First-principles data

ε-nickel nitride, under biaxial strain of -2% in the (0001) plane / PBE / mean density of states in a window of roughly ±0.2 eV centred on E_F: 0.622 states/eV per atom / energy relative to the unstrained structure: 6.953 meV/atom / average in-plane stress (tensile positive): -5.702 GPa
Zr-Ta-Al compound ZrTaAl4 [Imma], cell parameters taken from TiTaAl4 / PBE / mean density of states in a window of roughly ±0.4 eV centred on E_F: 0.406 states/eV per atom
ordered LiTa0.5Nb0.5O3 [R3], under uniaxial strain of +3.6% in the [0001] direction, other dimensions fixed / mBJ / calculated minimum direct band gap: 4.322 eV
strontium aluminum tin oxide (SrAl2SnO6) [R32] / RPBE (remark: doubtful: it includes the strain energy of another functional's geometry) / enthalpy of formation: -2.2 eV per atom
ordered Sc0.5Al0.5N [P4/mmm], under biaxial strain of +1% in the (001) plane / WC / V/N: 10 A^3/atom
HgPbF6 [P4/mmm] / LDA / mean density of states in a window of roughly ±0.2 eV centred on E_F: 0.116 states/eV per atom
3R-MoS2 [R3m], at 2 GPa / optB88-vdW / V/N: 18 A^3/atom; vs lab value: MoS2 (R3m) at ambient pressure: volume 17.68 Å³/atom (diffraction)
Ta2Si3C3Sn2 [R3m] / rev-vdW-DF2 / enthalpy of formation: 0.4 eV per atom
lanthanum vanadium oxide (La2V2O9) [C2/m] / PET-OMat-S (machine-learned potential) (remark: without LO-TO splitting) / top zone-centre optical mode: 764 1/cm
Ga2InPSb2 [I-4m2] / MACE-MPA-0 (machine-learned potential) / V/N: 28 A^3/atom
In2SSeTe [R3m], on the lattice of Sb2SSeTe / PBE+D3(BJ) / calculated band gap: 0.0 eV
ordered Zr0.5Ti0.5MoSi2 [Pmm2], +1% uniaxial deformation along [001] / r²SCAN / V/N: 16 A^3/atom
Ti-Ni-Cu-Al compound Ti4NiCu3Al4 [Pm], under biaxial strain of +0.75% in the (001) plane / PBE / mean density of states in a window of roughly ±0.4 eV centred on E_F: 0.838 states/eV per atom / spin polarization P close to the Fermi level: 3.36 % / maximum site-projected spin moment: 0.828 μ_B / energy relative to the unstrained structure: 1.213 meV/atom / average in-plane stress (tensile positive): 1.905 GPa
CoCu [P4/nmm] / PET-OMat-S (machine-learned potential) / minimum optical phonon frequency ω_min at the Γ point (imaginary modes negative): 131.5 1/cm
zinc bismuth sulfide (ZnBi2S4), two-dimensional crystal / HSEsol / CBM depth below vacuum: 4.7 eV
MoVP2I2 [P-6m2], at 1 GPa / rev-vdW-DF2 (remark: doubtful) / magnetization M: 0.3 Bohr magnetons per atom
BaHgGeSe4 [Ama2], +5.4% shear strain between [001] and [010] / PBE / orientationally averaged effective hole mass (harmonic average): 0.820 m_0 / energy relative to the unstrained structure: 5.098 meV/atom / τ: 0.958 GPa
body-centered cubic gold / r²SCAN / V/N: 18 A^3/atom; vs lab value: Au (Fm-3m): volume 16.88 Å³/atom (293 K, diffraction)
ordered W0.375Mo0.625N [P3m1], external pressure of 4 GPa / MACE-MPA-0 (machine-learned potential) / V/N: 10 A^3/atom
HfZr3Si4 [Pm] / PBEsol / calculated density: 6.832 g/cm^3 / average nearest-neighbour interatomic distance: 2.585 Å / length of lattice vector a: 5.259 Å / lattice parameter b: 3.772 Å / cell length c: 6.918 Å / β (conventional cell): 90.08 °
GeZrSi2O8 [I-4m2] / PBE (remark: without LO-TO splitting) / top zone-centre optical mode: 1016 1/cm
Pb3GeSn2 [Cm] / PBE / V/N: 38 A^3/atom
LiScO2 [P-6m2] / PBEsol / calculated minimum direct band gap: 2.972 eV
Al5P3Sb2 [R3m], on the lattice of Al5P3As2 / PBE (remark: doubtful: the gap is so narrow that the bands may be crossed or inverted) / calculated minimum direct band gap: 0.740 eV
ordered Si0.5Ge0.5 [P3m1] / GW (G0W0 from LDA) / calculated band gap: 0.7 eV; vs lab value: Si0.5Ge0.5 (alloy, amorphous): optical gap 1.43 eV (film, hydrogenated a-Si,Ge:H, about 50 at.% Ge, magnetron sputtered, Tauc plot)
AlB5N5P [Cm] / PET-MAD-S 1.6+D3(BJ) (machine-learned potential) / enthalpy of formation: -1.0 eV per atom
ordered Ge0.4Si0.6 [C2/m] / Tersoff (force field) / minimum optical phonon frequency ω_min at the Γ point (imaginary modes negative): 102.2 1/cm
Mo-Ru compound MoRu9 [P-6m2], under biaxial strain of -1% in the (0001) plane / PBEsol / mean density of states in a window of roughly ±0.2 eV centred on E_F: 0.834 states/eV per atom / average in-plane stress (tensile positive): -7.367 GPa
ordered Na0.5Li0.5NbO3 [R3] / HSE06@PBE / calculated band gap: 5.1 eV
W-Ni-Al compound WNiAl3 [I4mm] / PET-OMat-S (machine-learned potential) / enthalpy of formation: -0.2 eV per atom
PbNdZnTaO6 [F-43m], at 20 GPa / B3LYP / maximum site-projected spin moment: 2.914 μ_B
fluorite lead difluoride, external pressure of 2.5 GPa / PBEsol / V/N: 17 A^3/atom; vs lab value: PbF2 (Fm-3m) at ambient pressure: volume 17.38 Å³/atom (diffraction)